CoNi3 (R-3m) by r2SCAN => magnetic moment per atom 0.99 Bohr magnetons per atom [observed: CoNi3 (alloy, Fm-3m): saturation moment per atom 0.9625 μB (magnetic induction)]
Mn5Ge3 (P6_3/mcm) by r2SCAN => B_0 104 GPa
chalcopyrite ZnGeP2(110) surface (I-42d) by r2SCAN+rVV10 => ionisation energy 5.56 eV
Mn2Fe21B6 (Fm-3m) by r2SCAN (remark: the magnetic order is undecided) => magnetic moment per atom 1.45 Bohr magnetons per atom
NaCl-type LaSb by r2SCAN+rVV10 => density 6.21 g/cc, ΔE vs. competing phases -270 meV/atom, cohesive energy (E_coh) 5.03 eV per atom, N(E_F) 0.07 per eV per atom [observed: cohesive energy 913 kJ/mol, or 4.73 eV per atom (heats of formation)]
Ti4Ni2C (Fd-3m) by r2SCAN => density 5.83 g/cc, ΔE vs. competing phases -11 meV/atom, cohesive energy (E_coh) 5.66 eV per atom, N(E_F) 0.87 per eV per atom
CaAu3Si (P4/nmm) by r2SCAN => volume per atom 20.4 Å³/atom
YZr4N4 (I4/m) by r2SCAN => magnetic moment per atom 0.00 Bohr magnetons per atom